DFT results

| Compound | Space group | Case | lab value | Functional | Remark | Result |
|---|---|---|---|---|---|---|
| Hf<sub>2</sub>GeSiTe<sub>2</sub> | P-4m2 | - | - | r²SCAN | doubtful: it relaxed to a cell whose proportions differ from the given one's by over 8% | density of states within about 0.4 eV of the Fermi energy 0.214 states/eV per atom |
| M'-YTaO4 | P2/c | - | optical gap = 5.1 eV (at an unstated temperature, from absorption and luminescence, on a powder) | GGA-PBE | - | calculated VBM–CBM gap 4.0 eV |
| Bi<sub>6</sub>Sb<sub>2</sub>Se<sub>11</sub>S | - | freestanding sheet | - | GGA-PBEsol | - | mean nearest-neighbour (NN) spacing 2.811 Å; thickness excluding van der Waals radii 6.989 Å; unit-cell edge length a 8.136 Å; b-axis length 14.10 Å; mean Se–neighbor distance (3 nearest neighbors) 2.894 Å; mean S–neighbor distance (3 nearest neighbors) 2.702 Å |
| rutile HfO<sub>2</sub> | P4<sub>2</sub>/mnm | (001) face, film thickness 9.6 Å | - | WC | - | ionization energy 6.0 eV |